First-principles data

Q: What does r2SCAN+rVV10 give for chalcopyrite As2GeZn?
A: The cell volume per atom is 22 Å^3/atom.
In experiments on it, the volume is 22.40 Å³/atom (diffraction).

Q: What does r2SCAN+rVV10 give for AsLuTeY [No. 160]?
A: The formation enthalpy is -1.7 eV atom⁻¹.

Q: What does r²SCAN give for Cu3GaMg2 [No. 166]?
A: The density is 5.90 g cm⁻³, the formation energy ΔEcp relative to the most competing phases is 7 meV atom⁻¹, the cohesive energy of the solid is 3.22 eV atom⁻¹ and the DOS(EF) is 0.25 per eV per atom.

Q: What does r²SCAN give for Sr7Sn2Bi2 [R-3m]?
A: The magnetic moment is 0.0 Bohr magnetons per atom.